L21 Ni2MnSn, substitutional Mg impurity at the Mn site (MgMn), Mg doping level: 25% by DFT-PBEsol -> lattice constant a 5.991 Å, mean distance from the doped site to its 8 nearest neighbours 2.650 Å, change in volume per atom 1.505 %
trigonal ordered In0.125Al0.875N [P3m1], substitutional Cd impurity at the Al site (CdAl) (site 1 of 7), Cd doping level: 3.57% by DFT-PBEsol (remark: doubtful: the moment doesn't fit the electron count, so bands are partly filled on this k-mesh) -> net spin moment of the cell 0.597 μB, largest spin moment on one atom 0.147 μB
Hf2ZrTiO8 [Pm], neutral O vacancy (next to 3 Hf and 1 Zr), 24-atom cell, from the pure elements by DFT-PBEsol -> defect formation energy 6.3 eV
cubic ordered ZnSe0.75S0.25 [P-43m] by DFT-PBE -> volume 23 Å³ per atom
monoclinic Si6CSn2Ge3 [Cm] by DFT-r2SCAN (remark: doubtful: it includes the strain energy of another functional's geometry) -> energy of formation 0.3 eV per atom
trigonal ordered In0.75Ga0.25Se [P3m1] by PBE+D3(BJ) -> lattice constant a 3.953 Å, lattice constant c 16.66 Å
α-Al2O3, substitutional Si impurity at the Al site (SiAl), 1 out of 16 by HSE06@PBE -> calculated widest gap near the Fermi level 5.084 eV, calculated gap between filled and empty levels 1.526 eV, net spin moment of the cell 1 μB, largest spin moment on one atom 0.358 μB [lab value: undoped Al2O3 (R-3c): band gap = 9.57 eV (at an unstated temperature, by vacuum ultraviolet spectroscopy)]
trigonal ordered Ge0.75Sn0.25 [P3m1], substitutional Al impurity at the Ge site (AlGe) (next to 1 Ge and 3 Sn), 1 out of 27 by DFT-r2SCAN -> density of states within about 0.4 eV of the Fermi level 0.108 states/eV per atom
trigonal GeSi3C3Sn [P3m1], neutral missing C atom (VC) (next to 1 Si), 32-atom simulation cell by DFT-PBEsol -> density of states within about 0.4 eV of the Fermi level 0.193 states/eV per atom
rhombohedral HfZr2Se6 [R-3], two-dimensional crystal, 2L by PET-MAD-S 1.6+D3(BJ) (machine-learned potential) -> cleavage energy 0.3 J/m²
TiSiC2 [P3m1] by PET-OMat-S (machine-learned potential) -> elastic constant C44 47.99 GPa, Poisson's ratio (Hill average) 0.303, longitudinal speed of sound in a polycrystal 8.962 km/s, transverse speed of sound in a polycrystal 4.764 km/s, elastic Debye temperature 694.9 K
cubic LiIrAl2 [Fm-3m], neutral missing Li atom (VLi), 32-atom simulation cell by DFT-PBEsol -> density of states within about 0.4 eV of the Fermi level 0.386 states/eV per atom
delafossite CuInO2 [R-3m], substitutional Hg impurity at the In site (HgIn), 1 out of 7 by SevenNet-0 (machine-learned potential) -> substitution energy 3.4 eV
tetragonal Cs2Pb2Br5Cl [I4/mmm] by DFT-PBEsol -> density 4.677 g/cm³, mean distance to the nearest neighbour 3.130 Å, lattice constant a 8.309 Å, lattice constant c 11.47 Å, mean distance from Br to its 2 nearest neighbours 2.937 Å, mean distance from Cl to its 2 nearest neighbours 2.802 Å
ordered Al0.5Ga0.5Te, two-dimensional crystal by DFT (LDA) (remark: doubtful: it includes the strain energy of another functional's geometry) -> energy of mixing from AlTe and GaTe as such sheets -16.23 meV/atom
tetragonal GaSb [I-4m2], (100) slab, d_slab = 8.3 Å by PET-OMat-S (machine-learned potential) -> surface energy 0.3 J/m²
hexagonal MnSb by PET-OMat-S (machine-learned potential) -> volume 20 Å³ per atom [lab value: volume = 21.57 Å³/atom (diffraction)]
orthorhombic CoNiSi2 [Pmm2], (110) slab, d_slab = 8.6 Å by DFT-PBEsol -> mean distance to the nearest neighbour 2.287 Å, distance between the film's outermost nuclei 6.635 Å, shortest distance between two atoms 2.224 Å
t-ZrO2, (100) slab, d_slab = 7.2 Å by DFT-HSE06 -> calculated band gap 5.1 eV [lab value: bulk ZrO2 (tetragonal, P42/nmc): band gap = 5.8 eV]
CdH2 [Fm-3m] by DFT-r2SCAN -> volume 11 Å³ per atom
orthorhombic WMo2 [Fmmm], (001) slab, d_slab = 19.9 Å by DFT-r2SCAN -> work function 4.6 eV
tetragonal Zr2Ag [I4/mmm], (001) slab, d_slab = 6.0 Å by DFT-PBE -> work function 3.8 eV
rhombohedral Ca2HfZrS6 [R3], neutral Zr self-interstitial (Zr(i)), relative to the pure elements, supercell of 30 atoms by DFT-r2SCAN (remark: doubtful: it includes the strain energy of another functional's geometry) -> defect formation energy -1.1 eV
cubic YRuBi [F-43m], (110) slab, d_slab = 9.4 Å by MACE-MPA-0 (machine-learned potential) -> surface energy 0.7 J/m²
monoclinic AlBN2 [Cm], neutral missing B atom (VB), 32-atom simulation cell by MS2 -> net spin moment of the cell 3 μB, largest spin moment on one atom 0.622 μB
monoclinic K3RbTa4O12 [C2] by DFT-PBEsol -> energy of mixing from RbTaO3 and KTaO3 in the C2/m structure -0.424 meV/atom
Cu2Sb-type MnAlGe [P4/nmm], (100) slab, d_slab = 3.9 Å by DFT-PBEsol -> density of states within about 0.2 eV of the Fermi level 0.832 states/eV per atom, spin polarisation near the Fermi level -43.57 %, largest spin moment on one atom 2.853 μB
WCuAl4 [Cmme], Ni substituting for Cu, 1 in 6 by optB86b-vdW (remark: doubtful: it includes the strain energy of another functional's geometry) -> substitution energy -1.0 eV
tetragonal VNbC2 [P4/mmm], (110) slab, d_slab = 8.7 Å by SevenNet-0 (machine-learned potential) -> surface energy 1.3 J/m²
tetragonal FeCo2 [I4/mmm], (001) slab, d_slab = 10.6 Å by DFT (LDA) (remark: doubtful: it includes the strain energy of another functional's geometry) -> surface energy 3.3 J/m²
trigonal MgCd2Zn3O6 [P3m1], substitutional Cu impurity at the Zn site (CuZn) (site 2 of 3), 1 out of 9 by DFT-PBE -> net spin moment of the cell 1.096 μB, largest spin moment on one atom 0.584 μB
orthorhombic TaMo2 [Fmmm], (100) slab, d_slab = 9.5 Å by r2SCAN+SOC -> density of states within about 0.2 eV of the Fermi level 0.941 states/eV per atom